rev-vdW-DF2 predicts that WMoP2I2 [Pmc21] (-1.5% biaxial strain in the (010) plane) has an average DOS within approximately ±0.4 eV of the Fermi level of 0.595 states/eV per atom, a strain energy Es of 4.858 meV per atom and a mean biaxial stress (tension positive) of -2.540 GPa.

DFT (PBEsol) predicts that tetragonal Mn3FeNi4 [#123] (under biaxial strain of +2% in the (001) plane) has a volume per atom of 12 Å³/atom.

DFT (PBEsol) gives hexagonal BaZrSe3 [P63/mmc] (at 2 GPa) a calculated E_gap of 0.0 eV.

DFT (PBEsol) predicts that tetragonal Hf2Au [#139] (under biaxial strain of +0.75% in the (001) plane) has a volume per atom of 20 Å³/atom. Measurements on unstrained Hf2Au (I4/mmm) find a volume of 20.19 Å³/atom (diffraction).

DFT (PBEsol) gives tetragonal barium aluminum niobate [#123] (remark: doubtful) a directionally averaged hole effective mass (harmonic mean) of 1.375 m_e.

GLLB-SC predicts that orthorhombic HfSn3O8 [#47] has a calculated minimum vertical band gap of 3.857 eV.

DFT (r2SCAN) predicts that Ti2V2Si3Ge [Pm] has an a-axis lattice constant of 4.907 Å, a cell parameter along the b axis of 3.641 Å, a lattice constant c of 6.358 Å, a D_calc of 5.184 g/cm³, a mean nearest-neighbour distance of 2.459 Å and an angle between the a and c axes of the conventional cell of 91.43 °.

r2SCAN+rVV10 gives 1T-platinum ditelluride an average DOS within approximately ±0.2 eV of the Fermi level of 0.391 states/eV per atom and a mean magnitude of the group velocity on the Fermi surface of 5.524 10⁵ m/s.

DFT (PBE) gives Ag2NiSn [Pmm2] a heat of formation of 0.1 eV per atom.

DFT (PBE) gives TiO2(B) [C2/m] (+2% uniaxial strain along [010], other dimensions held) a strain energy Es of 4.153 meV per atom and a uniaxial stress (+ tensile, − compressive) of 5.747 GPa.

DFT (LDA) gives orthorhombic Ta2TiMoS8 [#25] (under biaxial strain of +1% in the (010) plane) an average DOS within approximately ±0.4 eV of the Fermi level of 0.631 states/eV per atom.

DFT (PBE) predicts that CrB-type yttrium monosilicide has an a-axis lattice constant of 4.280 Å, a cell parameter along the b axis of 10.56 Å, a lattice constant c of 3.837 Å, a D_calc of 4.481 g/cm³, a mean nearest-neighbour distance of 2.728 Å and a shortest Y nearest-neighbor distance of 2.954 Å. Experiment gives it a = 4.251, b = 10.526, c = 3.826 Å (on the paper's own axes) and a density of 4.515 g/cm³ (X-ray).

hybrid DFT (HSE06) predicts that orthorhombic zirconium silicate [#65] has a calculated minimum vertical band gap of 2.808 eV.

DFT (PBE) predicts that hexagonal-diamond germanium ((0001)-plane biaxial strain: +1.5%, cell clamped out of plane) (remark: doubtful; without LO-TO splitting) has a top zone-centre optical mode of 274 cm-1. In experiments on unstrained Ge (4-layer polytype, P63/mmc), the highest zone-centre phonon is 299 cm⁻¹ (powder, Raman).

PET-OMAD-S (machine-learned potential) predicts that zinc-blende Si0.5Ge0.5 has a relative energy E_rel (reference: I-4m2 structure) of -205.5 meV per atom.

r2SCAN+rVV10 predicts that hexagonal HfMoN2 [#187] (under biaxial strain of +1.5% in the (11-20) plane) has an average DOS within approximately ±0.2 eV of the Fermi level of 0.547 states/eV per atom.